First-principles data

When Rb2CN2 in C2/m is calculated with r2SCAN meta-GGA, the computed band gap is 3.47 eV. When Sc2GeTe4 in C2/m is calculated with HSE06 hybrid DFT, the computed band gap is 0.84 eV. When Cs3CoBr5 in Pnma is calculated with r2SCAN+U+rVV10, the computed band gap is 3.18 eV. When AlSiTe in R-3m is calculated with HSE06 hybrid DFT, the computed band gap is 1.46 eV. When Ca(SCN)2 in C2/c is calculated with HSE06 hybrid DFT, the computed band gap is 4.59 eV. We ran an optimally tuned hybrid with spin-orbit coupling on SbAsSe3 in Pnma and found that its computed band gap is 0.77 eV. When Zn2(BO3)(OH) in P21 is calculated with HSE06 hybrid DFT, the computed band gap is 5.05 eV. When it is measured, the band gap is 5.33 eV (powder, 295 K, diffuse reflectance). We ran r2SCAN+U on SrLaMnTaO6 in Pc and found that its computed band gap is 3.04 eV. When FeGaSi in Fddd is calculated with r2SCAN meta-GGA, the computed band gap is 0.00 eV. When Sr2CaTi3O9 in P4/mmm is calculated with HSE06 hybrid DFT, the computed band gap is 3.36 eV. We ran HSE06 hybrid DFT on PtThS2 in P3m1 and found that its computed band gap is 0.53 eV. When KLiS in P4/nmm is calculated with HSE06 hybrid DFT, the computed band gap is 4.16 eV. When AsSeI in P21/c is calculated with HSE06 hybrid DFT, the computed band gap is 2.05 eV. When anti-K2NiF4-type Ca4Bi2O is calculated with HSE06 with spin-orbit coupling, the computed band gap is 0.86 eV. We ran r2SCAN meta-GGA on Li2CdO2 in P-3m1 and found that its computed band gap is 2.64 eV. When LiMnO4 in P21/c is calculated with HSE06 hybrid DFT, the computed band gap is 2.75 eV.